DFT results

* MnCoFe2Pt4Pd2Ni2 in Pm: r²SCAN average volume per atom 13.7 Å³ per atom
* monoclinic Sr5 Zn2(001) surface in C2/c, No. 15, 8.1-Å-thick slab: r²SCAN vacuum work function 2.63 eV
* Ta2WCo9, (0001) film, about 12 Å thick ({111} on the underlying cubic axes), with Ir for the outermost Co: HSE06 density of states within about 0.2 eV of the Fermi energy 0.398 states/eV per atom
* inverse Heusler Fe2CoGe, substitutional Ru impurity at the Fe site (Ru_Fe) (next to 4 Co and 4 Fe), 1 out of 16: PBEsol density of states within about 0.4 eV of the Fermi energy 0.686 states/eV per atom, spin polarisation near the Fermi level -4.26 %, net spin magnetisation per cell 39.37 Bohr magnetons, highest spin moment of any atom 2.660 Bohr magnetons
* hexagonal Cu2 Mg1 Sc1 in P63/mmc, No. 194: PBEsol average volume per atom 16.2 Å³ per atom
* GdAlO3 perovskite in Pnma: SevenNet-l3i5 (machine-learned potential) average volume per atom 10.7 Å³ per atom [measured: volume 10.38 Å³/atom (295 K, diffraction)]
* triclinic Ge1 S3 Sn1 Te1 in P1, No. 1: PET-MAD-S 1.6+D3(BJ) (machine-learned potential) average volume per atom 27.9 Å³ per atom
* Ca3Ag2Zn in Cmmm, (100) surface, 12.8 Å film: PBEsol calculated band gap E_g 0.00 eV